cubic LiMg4B3N6 in #229 by r²SCAN -> ρ 2.520 g/cm^3, average nearest-neighbour interatomic distance 1.663 Å, cell length a 6.625 Å, average nearest-neighbor distance around Mg (CN = 6) 2.367 Å
tetragonal LaScNb2O8 in #82 by PBEsol -> ρ 5.628 g/cm^3, average nearest-neighbour interatomic distance 1.951 Å, cell length a 5.187 Å, unit cell dimension c 10.92 Å, average nearest-neighbor distance around La (CN = 8) 2.427 Å, average nearest-neighbor distance around Sc (CN = 8) 2.271 Å
rhombohedral LaYSc2O6 in #146 by PBEsol -> ρ 4.817 g/cm^3, average nearest-neighbour interatomic distance 2.135 Å, cell length a 5.775 Å, unit cell dimension c 14.81 Å, average nearest-neighbor distance around Y (CN = 6) 2.287 Å, average nearest-neighbor distance around La (CN = 6) 2.401 Å
monoclinic Sb2Y3Al3N8 in #6 by PBE -> ρ 5.018 g/cm^3, average nearest-neighbour interatomic distance 2.023 Å, cell length a 6.124 Å, unit-cell edge length b 3.419 Å, unit cell dimension c 11.12 Å, conventional-cell β 90.48 degrees
rhombohedral CoNiAl2O6 in #146 by PBEsol -> ρ 5.146 g/cm^3, average nearest-neighbour interatomic distance 1.869 Å, cell length a 4.814 Å, unit cell dimension c 12.91 Å, average nearest-neighbor distance around Co (CN = 6) 1.900 Å, average nearest-neighbor distance around Ni (CN = 6) 1.955 Å
Hf4Sn2SiGeO16 in Pmmm by PBE -> ρ 7.726 g/cm^3, average nearest-neighbour interatomic distance 1.960 Å, cell length a 6.253 Å, unit-cell edge length b 6.693 Å, unit cell dimension c 6.717 Å, average nearest-neighbor distance around Si (CN = 6) 1.873 Å
monoclinic In4AlGaPAs5 in #8 by PBEsol -> ρ 5.152 g/cm^3, average nearest-neighbour interatomic distance 2.525 Å, cell length a 18.25 Å, unit-cell edge length b 4.181 Å, unit cell dimension c 8.344 Å, conventional-cell β 103.2 degrees
tetragonal ordered InSb0.5As0.5 in #115 by PBEsol -> ρ 5.638 g/cm^3, average nearest-neighbour interatomic distance 2.703 Å, average nearest-neighbor distance around Sb (CN = 4) 2.794 Å, average nearest-neighbor distance around As (CN = 4) 2.672 Å
Cs2Ag2I3Cl3 in Fmm2 by PBE -> ρ 4.271 g/cm^3, cell length a 11.47 Å, unit-cell edge length b 11.62 Å, average nearest-neighbor distance around Ag (CN = 2) 2.477 Å
monoclinic YScAl4N6 in #8 by r²SCAN -> ρ 4.479 g/cm^3, average nearest-neighbour interatomic distance 2.047 Å, cell length a 15.67 Å, unit-cell edge length b 3.014 Å, unit cell dimension c 5.405 Å, conventional-cell β 108.8 degrees
cubic ordered Al0.25In0.75As in #215 by PBEsol -> ρ 5.205 g/cm^3, average nearest-neighbour interatomic distance 2.537 Å, cell length a 5.982 Å, average nearest-neighbor distance around In (CN = 4) 2.628 Å, average nearest-neighbor distance around Al (CN = 4) 2.483 Å
hexagonal InI3O9 in #173 by PBE -> ρ 4.759 g/cm^3, average nearest-neighbour interatomic distance 1.858 Å, cell length a 9.669 Å, unit cell dimension c 5.513 Å, average nearest-neighbor distance around In (CN = 6) 2.186 Å; vs measured: a = 9.541, c = 5.266 Å (293 K, diffraction)
A15 Nb3Pb by PBEsol -> ρ 10.82 g/cm^3, average nearest-neighbour interatomic distance 2.730 Å, cell length a 5.303 Å, average nearest-neighbor distance around Pb (CN = 12) 2.965 Å; vs measured: a = 5.27 Å (Cr3Si type)
orthorhombic CaCuPt4 in #65 by r²SCAN -> ρ 14.01 g/cm^3, average nearest-neighbour interatomic distance 2.676 Å, cell length a 5.399 Å, unit-cell edge length b 8.916 Å, unit cell dimension c 4.352 Å, average nearest-neighbor distance around Cu (CN = 6) 2.607 Å
orthorhombic LiBiI4 in #74 by r²SCAN -> ρ 5.109 g/cm^3, average nearest-neighbour interatomic distance 3.045 Å, cell length a 8.630 Å, unit-cell edge length b 8.847 Å, unit cell dimension c 12.32 Å, average nearest-neighbor distance around Li (CN = 6) 3.033 Å
beta-tritin tetranitride by r²SCAN -> ρ 5.873 g/cm^3, average nearest-neighbour interatomic distance 2.031 Å, cell length a 8.848 Å, unit cell dimension c 3.438 Å, average nearest-neighbor distance around Sn (CN = 4) 2.039 Å; vs measured: Sn3N4 (γ, spinel, Fd-3m): density = 7.42 g/cm³
TiNbRh5Cu2Al5 in P4mm by PBEsol -> ρ 8.034 g/cm^3, average nearest-neighbour interatomic distance 2.571 Å, cell length a 2.921 Å, unit cell dimension c 22.22 Å, average nearest-neighbor distance around Ti (CN = 14) 2.809 Å, average nearest-neighbor distance around Nb (CN = 14) 2.912 Å
hexagonal La6TiVO12 in #189 by r²SCAN -> ρ 4.619 g/cm^3, average nearest-neighbour interatomic distance 2.119 Å, cell length a 7.270 Å, unit cell dimension c 8.830 Å, average nearest-neighbor distance around Ti (CN = 3) 1.851 Å, average nearest-neighbor distance around V (CN = 3) 1.862 Å
cubic LiSc3 in #221 by PBEsol -> ρ 2.630 g/cm^3, average nearest-neighbour interatomic distance 3.163 Å, cell length a 4.474 Å, average nearest-neighbor distance around Sc (CN = 12) 3.163 Å, average nearest-neighbor distance around Li (CN = 12) 3.163 Å
LaSc3Co4Te4 in P-43m by PBE -> ρ 7.090 g/cm^3, average nearest-neighbour interatomic distance 2.660 Å, cell length a 6.205 Å, average nearest-neighbor distance around Sc (CN = 4) 2.660 Å, average nearest-neighbor distance around La (CN = 4) 2.769 Å
monoclinic ordered Ta0.5Nb1.5O5 in #6 by LDA -> ρ 4.410 g/cm^3, average nearest-neighbour interatomic distance 1.842 Å, cell length a 5.594 Å, unit-cell edge length b 3.514 Å, unit cell dimension c 11.87 Å, conventional-cell β 90.02 degrees
Sn2SiGe3N8 in Pm by PBEsol -> ρ 5.290 g/cm^3, average nearest-neighbour interatomic distance 1.836 Å, cell length a 8.175 Å, unit-cell edge length b 3.156 Å, unit cell dimension c 8.254 Å, conventional-cell β 118.6 degrees
rhombohedral ordered Mg0.5Cd0.5Ga2O4 in #160 by PBEsol -> ρ 5.901 g/cm^3, average nearest-neighbour interatomic distance 1.954 Å, cell length a 6.003 Å, unit cell dimension c 14.71 Å, average nearest-neighbor distance around Mg (CN = 4) 2.048 Å, average nearest-neighbor distance around Cd (CN = 4) 2.086 Å
tetragonal ordered Ba0.5Ca0.5Hf0.5Ti0.5O3 in #82 by LDA -> ρ 6.698 g/cm^3, average nearest-neighbour interatomic distance 2.088 Å, average nearest-neighbor distance around Ti (CN = 6) 1.957 Å, average nearest-neighbor distance around Hf (CN = 6) 2.056 Å